Simulation summary

Formula & Symmetry & Case & Theory & Remark & Result & observed \\
\hline
Hf$_2$TaWSi$_2$ & No. 115 & - & WC & - & density of states within about 0.4 eV of the Fermi energy 0.413 states/eV per atom & - \\
LaScN2 & P3m1, No. 156 & - & GGA-PBEsol & - & mean atomic volume 14.4 A^3/atom & - \\
ordered HgIn0.5Al0.5Br2 & Cm & - & GGA-PBEsol & - & hole conductivity effective mass (directional harmonic mean) 0.228 m₀; polycrystalline shear modulus in the Voigt-Reuss-Hill approximation 4.64 GPa; polycrystalline Young's modulus (Hill) 12.10 GPa; Voigt-Reuss-Hill Poisson ratio ν$_{VRH}$ 0.305; longitudinal wave velocity of the polycrystalline aggregate 1.726 km s⁻¹ & - \\
CdYAl & No. 194 & - & OFR2 & - & E$_f$ -0.43 eV/atom & - \\
Ru$_2$Ga$_3$ & No. 139 & -0.75% uniaxial strain along [100] & MACE-MPA-0 (machine-learned potential) & - & strain energy per atom 0.476 meV atom⁻¹; uniaxial stress (tension positive) -1.446 GPa & - \\
lithium telluride & No. 194 & - & GGA-PBEsol & - & mean atomic volume 22.4 A^3/atom & Li2Te (Fm-3m): volume 22.93 Å³/atom (diffraction) \\
Lu$_4$CNO$_2$ & No. 139 & - & GGA-PBEsol & - & ρ(300 K) 17.3 micro-ohm cm & - \\
NbCu2Al & P4mm & - & LDA & - & density of states within about 0.2 eV of the Fermi energy 0.338 states/eV per atom; mean Fermi speed 6.050 10⁵ m/s & - \\
MnRuNiAl & No. 216 & - & GGA-PBEsol & - & cell parameter a 5.834 Å; mass per unit volume 8.085 g/cm³; mean nearest-neighbour distance 2.526 Å & - \\
BiSbSe$_3$ & No. 10 & - & r²SCAN+D3(BJ)-ATM+SOC & - & E$_f$ -0.30 eV/atom & - \\
AgInSnTe$_4$ & No. 82 & - & GGA-PBEsol & without LO-TO splitting & highest-frequency Γ mode without LO–TO splitting 185 cm^-1 & - \\
Au2HgGeS2Te2 & C2 & - & GGA-PBEsol & - & mass per unit volume 7.487 g/cm³; mean nearest-neighbour distance 2.405 Å; cell parameter a 13.59 Å; unit-cell edge length b 5.503 Å; cell parameter along the c axis 6.215 Å; conventional unit cell angle β 109.7 degrees & - \\
AgCu$_5$ & No. 123 & - & SCAN+rVV10 & - & E$_f$ 0.06 eV/atom & - \\
HfRhNiSn & No. 216 & - & HSE & - & theoretical band gap E$_g$ 0.00 eV & - \\
TaNb$_2$Au$_3$ & No. 123 & - & MACE-MPA-0 (machine-learned potential) & - & mean atomic volume 17.6 A^3/atom & - \\
Rh$_2$Ni$_2$Mg$_3$In & No. 69 & - & GGA-PBEsol & - & lowest Γ-point phonon frequency excluding acoustic modes (imaginary reported as negative) 68.92 cm^-1 & - \\